First-principles data

Within DFT-r2SCAN, AlN (P63mc) (wurtzite structure, in tension along [2-1-13], other stresses relaxed) (remark: on a k-mesh that may miss the band edges) is found to have a theoretical band gap (at 0% tensile strain) of 4.93 eV, a theoretical band gap (at 1% tensile strain) of 4.91 eV, a theoretical band gap (at 2.5% tensile strain) of 4.82 eV, a theoretical band gap (at 5% tensile strain) of 4.62 eV, a theoretical band gap (at 7.5% tensile strain) of 4.37 eV and a theoretical band gap (at 10% tensile strain) of 4.11 eV.
the (110) interface between twin-related β-Ga2O3 domains was studied in DFT-HSE06 (remark: from thin grains and few k-points, so it can be tenths of an eV off; a lower structure may exist), where its theoretical band gap equals 3.97 eV, its highest occupied level relative to the bulk valence band maximum equals 0.16 eV and its lowest empty level relative to the bulk conduction band minimum equals -0.03 eV.
MgO (magnesia) (Fm-3m) (fully relaxed (111)[1-10] shear deformation) was studied in DFT-r2SCAN (remark: on a k-mesh that may miss the band edges), where its theoretical band gap (at 0% shear strain) equals 5.73 eV, its theoretical band gap (at 1.4% shear strain) equals 5.70 eV, its theoretical band gap (at 3.5% shear strain) equals 5.63 eV, its theoretical band gap (at 7% shear strain) equals 5.49 eV, its theoretical band gap (at 10.5% shear strain) equals 5.31 eV and its theoretical band gap (at 14% shear strain) equals 5.09 eV.
(111) cleavage through a layer of substitutional Te on Si sites in Si (elemental silicon) (Fd-3m) (Te areal density 1.95 nm⁻², i.e. 1 per 4 in-plane primitive cells, uncharged cell, interlayer spacing 2.36 Å at the cut) was studied in DFT-r2SCAN (remark: on a k-mesh that may miss the band edges), where its theoretical band gap (at a rigid opening of 0.25 Å) equals 0.00 eV, its theoretical band gap (at a rigid opening of 0.45 Å) equals 0.00 eV, its theoretical band gap (at a rigid opening of 0.65 Å) equals 0.00 eV, its theoretical band gap (at a rigid opening of 0.9 Å) equals 0.00 eV, its theoretical band gap (at a rigid opening of 1.4 Å) equals 0.00 eV and its theoretical band gap (at a rigid opening of 2.2 Å) equals 0.00 eV.
SiO2 (silicon dioxide) (P3_121) (alpha-quartz form, [2-1-13] tensile test, cell otherwise relaxed) was studied in DFT-r2SCAN (remark: the indices depend on the axes' setting, which may be turned 180° about c from the usual one; on a k-mesh that may miss the band edges), where its theoretical band gap (at 15% tensile strain) equals 5.63 eV, its theoretical band gap (at 17.5% tensile strain) equals 5.29 eV, its theoretical band gap (at 20% tensile strain) equals 4.91 eV, its theoretical band gap (at 22.5% tensile strain) equals 4.49 eV, its theoretical band gap (at 25% tensile strain) equals 4.08 eV and its theoretical band gap (at 27.5% tensile strain) equals 3.66 eV.
Within DFT-r2SCAN, Ge (germanium) (Fd-3m) ([111] tensile test at a constant confining pressure of 8 GPa, other stresses relaxed, stress and strain measured from the hydrostatically compressed state) (remark: on a k-mesh that may miss the band edges) is found to have a theoretical band gap (at 12.5% tensile strain) of 0.00 eV, a theoretical band gap (at 15% tensile strain) of 0.00 eV, a theoretical band gap (at 17.5% tensile strain) of 0.00 eV, a theoretical band gap (at 20% tensile strain) of 0.00 eV, a theoretical band gap (at 22.5% tensile strain) of 0.00 eV and a theoretical band gap (at 25% tensile strain) of 0.00 eV.
Within DFT-r2SCAN, LiTaO3 (lithium metatantalate) (R3c) (LiNbO3 prototype, fully relaxed shear in the (01-12)[01-1-1] slip system) (remark: on a coarse k-mesh that may miss the band edges) is found to have a band gap (at r2SCAN's highest stress) of 3.93 eV.
the Σ3 (110) twist grain boundary in diamond-cubic C was studied in DFT-HSE06 (remark: from thin grains and few k-points, so it can be tenths of an eV off), where its theoretical band gap equals 5.56 eV, its highest occupied level relative to the bulk valence band maximum equals -0.12 eV and its lowest empty level relative to the bulk conduction band minimum equals 0.07 eV.
the (100) twin boundary in monoclinic ZrO2 was studied in DFT-HSE06 (remark: from thin grains and few k-points, so it can be tenths of an eV off), where its theoretical band gap equals 5.23 eV, its highest occupied level relative to the bulk valence band maximum equals 0.01 eV and its lowest empty level relative to the bulk conduction band minimum equals 0.00 eV.
La2O3 (P-3m1) (A-type structure, in shear on (11-20) along [0001], other stresses relaxed) was studied in DFT-r2SCAN (remark: the indices depend on the axes' setting, which may be turned 180° about c from the usual one; on a k-mesh that may miss the band edges), where its theoretical band gap (at 17.5% shear strain) equals 3.91 eV, its theoretical band gap (at 21% shear strain) equals 3.85 eV, its theoretical band gap (at 24.5% shear strain) equals 3.78 eV, its theoretical band gap (at 28% shear strain) equals 3.72 eV, its theoretical band gap (at 31.5% shear strain) equals 3.64 eV and its theoretical band gap (at 35% shear strain) equals 3.60 eV.
Within HSE06 on r2SCAN geometries, a periodically ordered alloy containing 1 Al_Ga per 2 Ga lattice sites in GaN (gallium(III) nitride) (P6_3mc) (WZ structure, P3m1 GaAlN2 cell, charge state q = 0, Al substituted on whole (0001) planes, tension ∥ [0001], other σ_ij = 0) (remark: on a coarse k-mesh that may miss the band edges) is found to have a band gap (from the highest filled to the lowest empty level, so zero if the guest adds carriers, at r2SCAN's highest stress) of 2.38 eV.
A periodically ordered alloy containing 1 C_P per 8 P lattice sites in InP (indium(III) phosphide) (F-43m) (F-43m In8P7C cell, zero net charge, [111] tensile loading, transverse and shear stresses relaxed) was studied in DFT-r2SCAN (remark: on a coarse k-mesh that may miss the band edges), where its band gap (from the highest filled to the lowest empty level, so zero if the guest adds carriers, at r2SCAN's highest stress) equals 0.00 eV.
free-standing monolayer GaSe was studied in dielectric-dependent range-separated hybrid r2SCAN, where its theoretical band gap equals 3.74 eV.
Within DFT-HSE06, the (-111) twin boundary in monoclinic HfO2 (remark: from thin grains and few k-points, so it can be tenths of an eV off; the two grains' band edges are offset, which narrows the gap) is found to have a theoretical band gap of 5.67 eV, a highest occupied level relative to the bulk valence band maximum of -0.01 eV and a lowest empty level relative to the bulk conduction band minimum of 0.08 eV.
Within HSE06 on r2SCAN geometries, CdTe (cadmium(II) telluride) (F-43m) (fully relaxed (111)[11-2] shear deformation) (remark: on a coarse k-mesh that may miss the band edges) is found to have a band gap (at r2SCAN's highest stress) of 0.53 eV.
Within DFT-r2SCAN, cleavage fracture along a (110) sheet of H_i defects in GaAs (gallium(III) arsenide) (F-43m) (cleavage between two atomic planes spaced 2.00 Å, exposing Ga and As on each face, electrically neutral cell, H areal density in the plane 8.8 atoms/nm² or 2 per primitive mesh) (remark: the guests' form in the crystal is probably only metastable; on a k-mesh that may miss the band edges) is found to have a theoretical band gap (rigidly separated, far apart) of 0.04 eV.
Within dielectric-dependent range-separated hybrid r2SCAN, free-standing monolayer 2H-WSe2 is found to have a theoretical band gap of 2.58 eV.
SrTiO3 (Pm-3m) (cubic perovskite structure, in tension along [110], other stresses relaxed) was studied in DFT-r2SCAN (remark: in r2SCAN the structure is unstable, or nearly so, even before it's strained; run without spin, though a magnetic state lies lower at the highest stress; on a coarse k-mesh that may miss the band edges), where its band gap (at r2SCAN's highest stress) equals 0.00 eV.
the (411) twin boundary in rutile SnO2 was studied in DFT-PBEsol (remark: from thin grains and few k-points, so it can be tenths of an eV off; the two grains' band edges are offset, which narrows the gap; a lower structure may exist), where its theoretical band gap equals 0.46 eV.
Within DFT-r2SCAN, the (321) twin boundary in rutile TiO2 (remark: from thin grains and few k-points, so it can be tenths of an eV off; may depend on the cell's size; a lower structure may exist; the boundary is a wide layer) is found to have a theoretical band gap of 2.49 eV.
Within HSE06 on r2SCAN geometries, ZnO (zinc(II) oxide) (P6_3mc) (wurtzite, (10-10)[0001] shear, all other stress components relaxed) (remark: past the first instability in r2SCAN; on a coarse k-mesh that may miss the band edges) is found to have a band gap (at r2SCAN's highest stress) of 2.13 eV.
As measured, undoped RuSi (P213) has a band gap of 0.31 eV (activated resistivity). Within PBEsol on rescaled r2SCAN geometries, a free-standing 0.48 nm diameter [110] nanowire of RuSi (Pm-3m) (6 atoms per repeat, as Ru3Si3) is found to have a theoretical band gap of 0.11 eV.
free-standing monolayer WS2 (2H) under 4% biaxial tension was studied in DFT-HSE06, where its theoretical band gap equals 1.38 eV.
Within DFT-r2SCAN, cleavage fracture along a (0001) sheet of H_i defects in SiC (carborundum) (P6_3mc) (4H structure, 24.4 H/nm² = 2 H per 2D primitive cell, cell charge q = 0, cleaved across a 1.89 Å interlayer gap into one Si- and one C-terminated surface) (remark: the guests by themselves already part the crystal; on a k-mesh that may miss the band edges) is found to have a theoretical band gap (at a rigid opening of 2.2 Å) of 2.82 eV.
Al2O3 (aluminium oxide) (R-3c) (corundum phase, under uniaxial tensile stress in the [2-1-13] direction) was studied in HSE06 on r2SCAN geometries (remark: on a coarse k-mesh that may miss the band edges), where its band gap (at r2SCAN's highest stress) equals 6.94 eV.
Within DFT-r2SCAN, mode I cleavage on (210) in NaCl (table salt) (Fm-3m) (cleaved between atomic layers 1.25 Å apart, each surface terminated by both Na and Cl) (remark: on a k-mesh that may miss the band edges) is found to have a theoretical band gap (rigidly separated, far apart) of 5.50 eV.